| formula | space group | theory | result | measured |
|---|---|---|---|---|
| Ba32Ga12O | P1 | r2SCAN+rVV10 | maximum local magnetic moment 0.29 Bohr magnetons; saturation magnetisation μ_0M_s 0.01 T; magnitude of the spin polarization at the Fermi level 67 %; lowest energy among non-FM spin configurations, referenced to FM 9 meV per magnetic atom | - |
| K2Sr3O4 | R-3m | r2SCAN+rVV10 | shear modulus G 26 GPa; Young's modulus (Y) 63 GPa | - |
| Mg2CdS3 | Fdd2 | the study of doping limits (r2SCAN, against HSE06's band edges) | E_C − E_F at the n-type doping limit -0.23 eV; lowest Fermi level attainable by p-type doping, referenced to the VBM 0.40 eV; minimum of the electron and hole doping limits -0.23 eV | - |
| rammelsbergite (nickel diarsenide) | - | r²SCAN | volume per atom 16.3 Å3/atom | volume 16.29 Å³/atom (diffraction) |